DFT results

Formula & Symmetry & Case & measured & Theory & Result \\
\hline
S & Pm-3m & - & S (Fddd): volume 25.76 Å³/atom (298 K, diffraction) & DFT (r2SCAN) & volume 17.0 Å³/atom \\
Bi2Sb2SeTe5 & C2/m & sheet, 1 layer & - & r2SCAN+rVV10 & electron affinity 4.37 eV \\
monoclinic Ag₂CuNiAu₄Sn₄ & C2/m, monoclinic & - & - & PET-OMat-S (machine-learned potential) & bulk modulus 75 GPa \\
rhombohedral ordered Mg₀.₄Cd₀.₂Zn₀.₄S & R3m, rhombohedral & - & - & PET-OMat-S (machine-learned potential) & elastic constant C44 19.44 GPa \\
trigonal ZrSSe & P3m1, trigonal & two-dimensional structure, 1 ML & - & PBE+D3(BJ) & calculated smallest direct gap 1.237 eV \\
tetragonal Mg₃H₂Cl₄ (100) surface & I4/mmm, tetragonal & slab thickness = 3.6 Å & - & HSE06@PBE & calculated band gap 5.44 eV \\
monoclinic SnPtS₂Se₂ & C2/m, monoclinic & two-dimensional structure, N = 2 layers & - & r2SCAN+rVV10 & electron affinity 4.96 eV \\
B2 iron monoaluminide (110) surface & - & slab thickness = 8.1 Å & - & DFT-PBE & mean distance to the nearest neighbour 2.513 Å; distance between the film's outermost nuclei 6.629 Å; shortest distance between two atoms 2.505 Å \\